formula  space group  case  functional  remark  result  experiment
WGeSi  I4mm, tetragonal  -  PW91  -  density of states within about 0.2 eV of the Fermi level 0.177 states/eV per atom; mean Fermi velocity 4.739 10⁵ m/s  -
SnZnS<sub>2</sub>  P4mm, tetragonal  -  MS2  -  density of states within about 0.2 eV of the Fermi level 0.141 states/eV per atom  -
VAl  P-6m2, hexagonal  (0001) biaxial strain, ε<sub>∥</sub> = +4.5%, ε<sub>⊥</sub> = 0  revPBE  -  density of states within about 0.2 eV of the Fermi level 0.798 states/eV per atom; mean Fermi velocity 3.277 10⁵ m/s; energy relative to the unstrained cell 57.09 meV/atom; mean in-plane stress, positive in tension 11.99 GPa  -
Nb<sub>3</sub>V<sub>3</sub>Sn<sub>2</sub>  R32, rhombohedral  (0001) biaxial strain, ε<sub>∥</sub> = +1.6%, ε<sub>⊥</sub> = 0  DFT-LDA  -  density of states within about 0.2 eV of the Fermi level 1.343 states/eV per atom; energy relative to the unstrained cell 8.923 meV/atom; mean in-plane stress, positive in tension 5.832 GPa  -
HfTiSi2  Cmmm  -  DFT-LDA  -  density of states within about 0.2 eV of the Fermi level 0.463 states/eV per atom  -
NbWS<sub>2</sub>Se<sub>2</sub>  -  two-dimensional crystal  GGA-PBE  -  density of states within about 0.2 eV of the Fermi level 0.519 states/eV per atom  -
CrPd<sub>3</sub>  R-3m, rhombohedral  constrained to the CrNi<sub>3</sub> lattice  GGA-PBE  -  density of states within about 0.2 eV of the Fermi level 0.893 states/eV per atom; mean Fermi velocity 4.339 10⁵ m/s  -
FePtNi<sub>2</sub>  Pmmm, orthorhombic  biaxially strained by -1.2% in the (001) plane  DFT-LDA  -  density of states within about 0.2 eV of the Fermi level 1.160 states/eV per atom; mean Fermi velocity 2.562 10⁵ m/s; spin polarisation near the Fermi level -35.17 %; largest spin moment on one atom 2.620 μB; energy relative to the unstrained cell 4.047 meV/atom; mean in-plane stress, positive in tension -4.693 GPa  -
theta-CuGa2  P4/mmm  +1.5% biaxial strain in the (001) plane  r²SCAN  -  density of states within about 0.2 eV of the Fermi level 0.260 states/eV per atom; mean Fermi velocity 10.89 10⁵ m/s; mean in-plane stress, positive in tension 1.730 GPa  -
ZnSiSb<sub>2</sub>  P4/mmm, tetragonal  -  r²SCAN  -  density of states within about 0.2 eV of the Fermi level 0.426 states/eV per atom  -
MoTeSe  -  two-dimensional crystal  GGA-PBE  doubtful  density of states within about 0.2 eV of the Fermi level 0.343 states/eV per atom  -
PtAgCu<sub>4</sub>  Pm, monoclinic  -  GGA-PBE  -  density of states within about 0.2 eV of the Fermi level 0.290 states/eV per atom  -
TaNbTe<sub>4</sub>  P-6m2, hexagonal  -  r²SCAN  -  density of states within about 0.2 eV of the Fermi level 0.926 states/eV per atom  -
HfNb<sub>2</sub>CN<sub>2</sub>  P-3m1, trigonal  -  GGA-PBE  -  density of states within about 0.2 eV of the Fermi level 0.378 states/eV per atom  -
hexagonal VReS₂Te₂  P6̄m2  constrained to the MoReS₂Te₂ lattice  GGA-PBE  -  density of states within about 0.2 eV of the Fermi level 0.684 states/eV per atom  -
Fe5Ni  P-6m2  on the lattice of Ru5Ni  r²SCAN  -  density of states within about 0.2 eV of the Fermi level 1.254 states/eV per atom; spin polarisation near the Fermi level -76.13 %; largest spin moment on one atom 3.037 μB  -
Ag<sub>3</sub>Au<sub>3</sub>Sn<sub>2</sub>  P-6m2, hexagonal  constrained to the Ag<sub>3</sub>Cu<sub>3</sub>Sn<sub>2</sub> lattice  r²SCAN+rVV10  -  density of states within about 0.2 eV of the Fermi level 0.221 states/eV per atom  -
WMoN2  Imm2  -1% uniaxial strain along [100]  r²SCAN  doubtful: the average over energy may be far from the value at the Fermi level itself, and can even change the other way  density of states within about 0.2 eV of the Fermi level 0.417 states/eV per atom  -
ZrVSiN  R3m, rhombohedral  -  DFT-LDA  -  density of states within about 0.2 eV of the Fermi level 0.623 states/eV per atom; mean Fermi velocity 3.306 10⁵ m/s  -
W<sub>4</sub>Mo  R-3m, rhombohedral  biaxially strained by -1% in the (0001) plane  GGA-PBEsol  -  density of states within about 0.2 eV of the Fermi level 0.459 states/eV per atom; energy relative to the unstrained cell 5.495 meV/atom; mean in-plane stress, positive in tension -5.639 GPa  -
Hg<sub>2</sub>PbP<sub>2</sub>  P-4m2, tetragonal  under an applied pressure of 1.5 GPa  LAK  -  density of states within about 0.2 eV of the Fermi level 0.383 states/eV per atom  -
MnFeNi<sub>6</sub>  P4/mmm, tetragonal  constrained to the MnFePd<sub>6</sub> lattice  GGA-PBEsol  -  density of states within about 0.2 eV of the Fermi level 0.915 states/eV per atom; spin polarisation near the Fermi level -54.68 %; largest spin moment on one atom 3.772 μB  -
TiTaAl<sub>2</sub>  Pmmm, orthorhombic  -  revPBE  -  density of states within about 0.2 eV of the Fermi level 0.617 states/eV per atom; mean Fermi velocity 4.200 10⁵ m/s  -
Ag<sub>2</sub>CuAl  P3m1, trigonal  -  PBE+D3  -  density of states within about 0.2 eV of the Fermi level 0.198 states/eV per atom  -
Ti2ZrCN2  P3m1  +1% uniaxial strain along [1-100]  GGA-PBEsol  -  density of states within about 0.2 eV of the Fermi level 0.372 states/eV per atom; energy relative to the unstrained cell 1.354 meV/atom; uniaxial stress, positive in tension 4.250 GPa  -
orthorhombic NiSi  Pnma, orthorhombic  (001) biaxial strain, ε<sub>∥</sub> = +1.6%, ε<sub>⊥</sub> = 0  DFT-LDA  -  density of states within about 0.2 eV of the Fermi level 0.270 states/eV per atom  -
TaSe<sub>2</sub>  -  two-dimensional crystal  DFT-LDA  -  density of states within about 0.2 eV of the Fermi level 0.795 states/eV per atom  -
W3Se4Te2  P3m1  on the lattice of Pt3Se4Te2  LAK  doubtful  density of states within about 0.2 eV of the Fermi level 0.635 states/eV per atom  -
calcite-type VBO<sub>3</sub>  -  (0001) biaxial strain, ε<sub>∥</sub> = +2.4%, ε<sub>⊥</sub> = 0  GGA-PBEsol  -  density of states within about 0.2 eV of the Fermi level 0.465 states/eV per atom; spin polarisation near the Fermi level 100 %; largest spin moment on one atom 1.601 μB; mean in-plane stress, positive in tension 12.27 GPa  -
fcc Ti  -  biaxially strained by -1.5% in the (110) plane  GGA-PBE  -  density of states within about 0.2 eV of the Fermi level 1.691 states/eV per atom; mean Fermi velocity 3.435 10⁵ m/s; energy relative to the unstrained cell 5.385 meV/atom; mean in-plane stress, positive in tension -2.692 GPa  -
BaYMn<sub>2</sub>O<sub>5</sub>  P4/mmm, tetragonal  +1.2% uniaxial strain parallel to [001]  GGA-PBEsol  not the ground state  density of states within about 0.2 eV of the Fermi level 0.277 states/eV per atom; spin polarisation near the Fermi level 18.68 %; largest spin moment on one atom 3.603 μB; energy relative to the unstrained cell 0.296 meV/atom; uniaxial stress, positive in tension 1.314 GPa  unstrained BaYMn2O5 (P4/nmm): ordered moment 3.91 μB (for Mn, powder neutron diffraction)
TaZrCN  R3m, rhombohedral  -  GGA-PBEsol  -  density of states within about 0.2 eV of the Fermi level 0.295 states/eV per atom; mean Fermi velocity 7.706 10⁵ m/s  -